Computed values

formula	space group	case	theory	remark	result	expt.
cubic ordered CdTe0.75Se0.25	#215	-1% (111) biaxial strain	revPBE	-	computed E_gap 0.6 eV	-
Al4Se3S	P3m1	+1.6% biaxial strain in the (0001) plane, other dimensions held	PBE+D3(BJ)	-	computed minimum direct energy gap 1.893 eV	-
stannite-type copper manganese tin sulfide	-	-	MS2	-	magnetic moment per atom 0.6 μB per atom	saturation moment per atom = 0.5875 μB (in a saturating field, 1.4 K, vibrating-sample magnetometry)
Al3P2As	P3m1	-	DFT (PBE)	-	formation energy per atom -0.6 eV per atom	-
tetragonal BiLi2O6Sb	#83	pressurized to 3 GPa	DFT (PBE)	-	lattice parameter along the a axis 5.490 Å; c-axis lattice parameter 4.031 Å; density 6.022 g/cm³; average nearest-neighbor distance 2.077 Å; smallest first-neighbour distance of lithium 2.382 Å; longest Li–neighbour distance in the first coordination sphere 2.382 Å	-
NiO	R-3m	-	r2SCAN meta-GGA	-	largest local spin magnetic moment μ_spin 1.531 μ_B	ordered moment = 1.8 μB (NaCl type, rhombohedrally distorted, for Ni)
cubic CsGaO2	#227	pressurized to 15 GPa	DFT (PBEsol)	-	computed minimum direct energy gap 4.265 eV	-
GeH2	P43212	-	vdW-DF-C09	doubtful: the k-points may have missed a band edge, or a crossing of bands	computed E_gap 1.1 eV	-
monoclinic Ba2Ca2F10Mn	#12	-	PBE+U	-	largest local spin magnetic moment μ_spin 4.670 μ_B	-
tetragonal Al2BaO6Ti	#123	-	DFT (PBEsol)	-	density 5.413 g/cm³; average nearest-neighbor distance 1.982 Å; lattice parameter along the a axis 3.729 Å; c-axis lattice parameter 7.391 Å; Ti-site bond length averaged over the 12 nearest neighbours 2.494 Å	-
Fe5Co2Pd3	P4/mmm	-	MACE-MPA-0 (machine-learned potential)	-	average volume per atom 13 Å^3/atom	-
scotlandite (lead sulfite)	-	-	PET-OMat-S (machine-learned potential)	-	average volume per atom 15 Å^3/atom	volume = 14.77 Å³/atom (diffraction)
trigonal ordered Sn0.25Si0.75	#156	+1.6% [11-20] uniaxial strain, lateral dimensions fixed	PET-OMAD-S (machine-learned potential)	-	elastic strain energy 2.106 meV/atom; uniaxial stress (tension positive) 1.817 GPa	-
tetragonal lithium tantalate	#127	-	rev-vdW-DF2	-	computed minimum direct energy gap 2.898 eV	LiTaO3 (R3c): smallest direct gap = 4.9 eV (298 K)
B2 MgSc	#221	+2% axial strain in the [110] direction	DFT-LDA	-	near-Fermi-level density of states (DOS, window half-width ≈ 0.2 eV) 1.274 states/eV per atom; average electron speed at the Fermi level 2.794 10⁵ m/s; elastic strain energy 1.626 meV/atom; uniaxial stress (tension positive) 1.383 GPa	-
RuFe	Cmmm	-	DFT (PBEsol)	-	magnetic moment per atom 1.7 μB per atom	-
rhombohedral AlBe2GaIr4	#166	-0.8% (0001) biaxial strain	r2SCAN meta-GGA	-	lattice parameter along the a axis 4.085 Å; c-axis lattice parameter 20.34 Å; density 14.98 g/cm³; average nearest-neighbor distance 2.500 Å; smallest first-neighbour distance of aluminum 2.506 Å; longest Al–neighbour distance in the first coordination sphere 2.526 Å	-
rhombohedral cadmium metastannate	#155	-	PBE+D3	-	electron effective mass m* 0.13 m_0	-
PtSeTe	-	freestanding sheet	HSE06 hybrid DFT	-	computed E_gap 1.5 eV	-
monoclinic CHf4S5Zr2	#8	-	DFT (PBEsol)	-	average volume per atom 16 Å^3/atom	-
cubic MgMn3O12V4	#204	-	MACE-MPA-0 (machine-learned potential)	-	lowest zone-center optical phonon frequency (negative if imaginary) -242.9 cm⁻¹	-
rhombohedral yttrium orthoaluminate	#167	-2.4% axial strain in the [0001] direction	DFT (PBE)	-	average volume per atom 10 Å^3/atom	unstrained YAlO3 (P63/mmc): volume = 12.34 Å³/atom (diffraction)
rhombohedral CHfNZr	#160	-	DFT (PBEsol)	-	near-Fermi-level density of states (DOS, window half-width ≈ 0.2 eV) 0.239 states/eV per atom; average electron speed at the Fermi level 8.501 10⁵ m/s	-
Al2AsSb	P-4m2	-	r2SCAN meta-GGA	doubtful: it includes the strain energy of another functional's geometry	formation energy per atom -0.4 eV per atom	-
rhombohedral B2MnO6Sr	#148	-	r2SCAN meta-GGA	-	largest local spin magnetic moment μ_spin 2.940 μ_B	-
orthorhombic potassium bismuth sulfide	#74	-	revPBE	-	average volume per atom 28 Å^3/atom	KBiS2 (R-3m): volume = 27.18 Å³/atom (293 K, diffraction)
orthorhombic ordered Sn0.5Si0.5O2	#65	+1.5% biaxial strain parallel to (001), zero out-of-plane strain	DFT (PBEsol)	-	average nearest-neighbor distance 1.859 Å; smallest first-neighbour distance of silicon 1.792 Å; longest Si–neighbour distance in the first coordination sphere 1.872 Å	-
monoclinic ordered GaP0.4As0.6	#8	+1.5% axial strain in the [100] direction	GFN1-xTB (tight binding)	-	elastic strain energy 1.618 meV/atom; uniaxial stress (tension positive) 1.476 GPa	-
high quartz (silica)	-	-0.75% axial strain in the [1-100] direction	PET-OMat-S (machine-learned potential)	-	average volume per atom 14 Å^3/atom	unstrained SiO2 (P6222): volume = 13.23 Å³/atom (diffraction)
monoclinic ordered Sn0.25Si0.75C	#8	-	PET-OMAD-S (machine-learned potential)	-	average volume per atom 12 Å^3/atom	-
ScTaO4	Cmmm	-	DFT (PBE)	without LO-TO splitting	highest-frequency Γ mode without LO–TO splitting 794 cm⁻¹	-
anatase hafnium oxide	#141	-	HSE06 hybrid DFT	-	computed E_gap 6.1 eV	HfO2 (phase not stated): band gap = 5.78 eV